Computed values

NaSn5 (P-421m)
functional: PBEsol
unit-cell parameter a: 6.313 Å
lattice constant c: 8.718 Å
observed: a = 6.285, c = 8.794 Å

K2O (P-3)
functional: PBE
harmonic mean of the directional hole effective masses: 3.452 mₑ
arithmetic mean of the Voigt and Reuss shear moduli: 10.01 GPa
VRH-averaged elastic modulus E: 26.08 GPa
elastic stiffness constant C11: 47.38 GPa
elastic stiffness constant C12: 22.80 GPa
elastic stiffness constant C13: 12.10 GPa

Fe2CoNi(110) slab (Pmmm), 8.2 Å slab
functional: EAM (force field)
surface energy: 1.59 J/m2

CuAl5S8 (F-43m), neutral S vacancy (next to 3 Al and 1 Cu), 28-atom cell, from the pure elements
functional: PET-OMat-S (machine-learned potential)
E_form: 3.80 eV

TaVWN3 (P-6), Nb substituting for Ta, 25% Nb
functional: revTPSS
density of states N(E) averaged over approximately E_F ± 0.4 eV: 0.561 states/eV per atom

Ge2BiSbTe5 (Cm)
functional: r2SCAN
calculated energy band gap: 0.43 eV

CoAuSi2(110) slab (Pmc21), 9.0 Å slab
functional: LDA
density of states N(E) averaged over approximately E_F ± 0.2 eV: 0.391 states/eV per atom

Li4OI2 (I4/mmm), 2D sheet, 3-layer slab
functional: PBE+D3(BJ)
IP: 5.97 eV

MgCdZnO3 (P3m1)
functional: PBE
unit-cell parameter a: 3.365 Å
lattice constant c: 8.424 Å

ordered Ga0.5Al0.5P0.5Sb0.5(11-20) slab (R3m), 8.3 Å slab
functional: PBE
surface energy: 0.50 J/m2

Ge2Sb2S5 (P-3m1), sheet, 1 layer
functional: HSE06@PBE
IP: 5.72 eV

Ti4Ni3PtSi4 (P-43m)
functional: PBE
remark: doubtful
harmonic mean of the directional hole effective masses: 0.923 mₑ

β-Ge3N4 (P63/m), (0001) surface, 6.2 Å film
functional: PBE
IP: 6.21 eV

SnPt2Se6 (C2/m), 2D sheet, 1-layer
functional: LDA
EA: 4.62 eV

CuCrS2 (R3m), neutral S-on-Cu antisite, under +3% of biaxial strain in the (0001) plane, 28-atom cell
functional: WC
cell spin magnetic moment: 20 μ_B
maximum spin magnetic moment on a single atom: 2.699 μ_B

Rh2S3, (0001)-cut slab, thickness ≈ 8 Å, Al substituted for the outermost Rh
functional: WC
IP: 6.07 eV

ordered Sc0.5Al0.5N(110) slab (P4/mmm), 15.0 Å slab
functional: PBEsol
EA: 2.60 eV

TaMoN2 (P-6m2), neutral vacancy on the Mo sublattice, supercell size: 36 atoms
functional: LDA
density of states N(E) averaged over approximately E_F ± 0.4 eV: 0.211 states/eV per atom

Pt2NiCuAl5 (P3m1), (11-20) surface, 4.0 Å film
functional: PBE
vacuum work function: 4.23 eV

LiBaGaF6 (P312), neutral H interstitial, 27-atom cell
functional: PBEsol
cell spin magnetic moment: 1 μ_B
maximum spin magnetic moment on a single atom: 0.737 μ_B

ordered In0.25Ga0.75Te0.5Se0.5 (P3m1)
functional: PBE+D3(BJ)
calculated ε(lowest unoccupied) − ε(highest occupied): 0.021 eV

SiC (Ama2)
functional: AM05
density of states N(E) averaged over approximately E_F ± 0.2 eV: 0.190 states/eV per atom

MnSn2 (I4/mcm)
functional: LDA
density of states N(E) averaged over approximately E_F ± 0.4 eV: 0.664 states/eV per atom
DOS spin polarization near E_F: -24.82 %
maximum spin magnetic moment on a single atom: 2.887 μ_B
observed: ordered moment = 2.33 μB (tetragonal, for Mn, 4.2 K)

spinel CdCr2S4 (Fd-3m)
functional: LDA
maximum spin magnetic moment on a single atom: 2.919 μ_B
observed: ordered moment = 3 μB (normal cubic spinel, single crystal, for Cr, 2 K, SQUID magnetometry)

MnVO4 (Cmmm), Ti substitutional on vanadium, doped with 12.5% titanium
functional: PBE
density of states N(E) averaged over approximately E_F ± 0.4 eV: 0.354 states/eV per atom
DOS spin polarization near E_F: 7.25 %
cell spin magnetic moment: 28.48 μ_B
maximum spin magnetic moment on a single atom: 2.687 μ_B

MoP (P-6m2), (11-20) surface, 4.9 Å film
functional: PBE
density of states N(E) averaged over approximately E_F ± 0.2 eV: 0.398 states/eV per atom

Na2Li2Ba3SrH12 (P-4m2), neutral Li-on-Na antisite, 40-atom cell, from the pure elements
functional: SevenNet-0 (machine-learned potential)
E_form: -0.90 eV

WTiSi2(010) slab (P-6m2), 5.9 Å slab
functional: PBE
surface energy: 2.05 J/m2

SiGe5 (I-4m2), (100) surface, 8.0 Å film, hydrogen-capped
functional: LDA
IP: 4.14 eV

RuCuAl4 (P4/nmm), (100) surface, 4.1 Å film
functional: PBE
average nearest-neighbor distance ⟨d_NN⟩: 2.440 Å
distance between the top and bottom atomic planes of the slab: 2.183 Å
shortest interatomic contact: 2.393 Å

LaBa2TaO6 (C2/m), (010) surface, 12.1 Å film
functional: PBEsol
IP: 4.97 eV

Li2Si2O5 (P2), V substituting for Si, 1 in 8
functional: PBE
unit-cell parameter a: 5.901 Å
lattice constant b: 4.879 Å
lattice constant c: 8.039 Å
mean dopant–neighbour distance over the 4 closest atoms: 1.798 Å
volume change per atom: 2.055 %